GGA-PBEsol predicts that BaCaBiBr (R-3m) (on the lattice of BaCaSbBr) has a calculated Eg^dir of 1.953 eV.

rev-vdW-DF2 gives HfZr2SSe5 (P3m1) (remark: doubtful: the gap is so narrow that the bands may be inverted) an effective mass of electrons of 0.46 m_e.

HSE predicts that WAu3 (Pmmn, orthorhombic) (+0.75% uniaxial deformation along [010]) has a near-Fermi-level density of states (DOS, window half-width ≈ 0.2 eV) of 0.799 states/eV per atom, a strain energy of 0.284 meV atom⁻¹ and an axial stress under uniaxial loading (tensile positive) of 0.762 GPa.

MACE-MPA-0 (machine-learned potential) gives Ti5Se3S (Cm, monoclinic) a formation energy per atom of -1.13 eV atom⁻¹.

PBE0 predicts that SeO2 (Pmc21) (+0.75% biaxial strain in the (100) plane) has a calculated Eg^dir of 6.256 eV and a median photon energy hν for optical transitions of 9.585 eV.

HSE03 gives HoPo (I4/mmm, tetragonal) (+3% equibiaxial strain in (001)) (remark: doubtful: the cells may be in different spin or electronic states, so their differences needn't come from the stated change) a near-Fermi-level density of states (DOS, window half-width ≈ 0.4 eV) of 1.108 states/eV per atom and a largest local magnetic moment (spin contribution) of 3.101 Bohr magnetons.

SCAN predicts that CsAlAsH (P3m1, trigonal) (remark: doubtful) has a directionally averaged hole effective mass (harmonic mean) of 1.063 m_e.

GGA-PBEsol gives Mn2FeAs (F-43m, cubic) a cell parameter a of 5.637 Å, a D_calc of 8.925 g/cm3, a mean nearest-neighbour (NN) spacing of 2.441 Å, a min. Fe–1NN distance of 2.441 Å and a maximum first-shell Fe–neighbour separation r_max of 2.441 Å.

vdW-DF3-opt2 predicts that Cu2Te (P21/c, monoclinic) has a formation energy per atom of 0.06 eV atom⁻¹. Experiment gives Cu2Te (phase not stated) a formation enthalpy of -10 kcal/mol (298 K).

MACE-MPA-0 (machine-learned potential) predicts that DyZnSi (P-6m2, hexagonal) has a K0 of 90 GPa.

CHGNet 0.3.0 (machine-learned potential) predicts that Np (P4/nmm, tetragonal) (+2% equibiaxial strain in (001)) (remark: doubtful: it relaxed to a cell whose proportions differ from the given one's by over 8%) has a volume per atom of 18.5 Å³/atom. When unstrained Np (Pnma) is measured, the volume is 19.22 Å³/atom (diffraction).

HSE06+D3(BJ) predicts that C5H4P2O3Te2 (P-1, triclinic) has a volume per atom of 15.0 Å³/atom.

PBE+U gives Tl2NiV3O8 (R-3m, rhombohedral) a formation energy per atom of -1.84 eV atom⁻¹.

GGA-PBEsol gives Pd12In3Sn (P4/mmm, tetragonal) a volume per atom of 15.7 Å³/atom.

r²SCAN predicts that MoPSb (Cmc21, orthorhombic) (-2.4% equibiaxial strain in (100)) has a volume per atom of 17.4 Å³/atom.

DFT-LDA predicts that CaGeSe2O8 (R-3m, rhombohedral) has a volume per atom of 12.7 Å³/atom.

r²SCAN-L predicts that CFN (Pmmn) has an effective mass of electrons of 0.77 m_e.

TPSS predicts that Mo2Cu3Ni3 (P-6m2, hexagonal) (under +3.6% shear between [0001] and [11-20]) has a calculated bandgap energy of 0.00 eV.

optB86b-vdW predicts that WCo2 (C2/m, monoclinic) has a near-Fermi-level density of states (DOS, window half-width ≈ 0.2 eV) of 1.106 states/eV per atom.

PET-OMat-S+D3(BJ) (machine-learned potential) predicts that MgTe (Fm-3m) has a structural energy difference relative to the P-3m1 form of -81.53 meV atom⁻¹.

GGA-PBEsol gives Al2B2P3As (P3m1, trigonal) a near-Fermi-level density of states (DOS, window half-width ≈ 0.2 eV) of 0.085 states/eV per atom, a G_VRH of 53.86 GPa, an aggregate Young's modulus Y (VRH) of 137.3 GPa, an elastic stiffness c11 of 166.2 GPa, an elastic stiffness c12 of 61.12 GPa and an elastic stiffness c13 of 47.13 GPa.

LAK predicts that SrHfP2O8 (P-3m1, trigonal) has an effective mass of electrons of 0.70 m_e.

PET-OMat-S (machine-learned potential) predicts that Ta2Nb3Ti2 (R-3m, rhombohedral) (remark: without LO-TO splitting) has a top zone-centre optical mode of 190 cm^-1.

WC gives Ca2Mg5Si3 (P4mm, tetragonal) a near-Fermi-level density of states (DOS, window half-width ≈ 0.2 eV) of 0.284 states/eV per atom.